Task: estimate the rSCAN result for Ru in Fm-3m.
Answer: elastic tensor component C$_{44}$ 253.9 GPa, Poisson's ratio (Voigt–Reuss–Hill average) 0.257, longitudinal wave velocity of the polycrystalline aggregate 6.906 km/s, isotropic aggregate V$_S$ 3.947 km/s and Debye temperature from elastic constants 547.4 K
Experimentally, Ru (P63/mmc) has a longitudinal speed of sound of 6530 m/s. Experimentally, Ru (hcp, P63/mmc) has a Poisson's ratio of 0.251 and a transverse speed of sound of 3740 m/s. Experimentally, Ru (hexagonal, P63/mmc) has a Debye temperature of 600 K (approximate).

Q: What does PBEsol give for beta-Ti?
A: The atomic volume is 16.4 Å^3/atom.
In experiments on it, the volume is 17.68 Å³/atom (298 K, diffraction).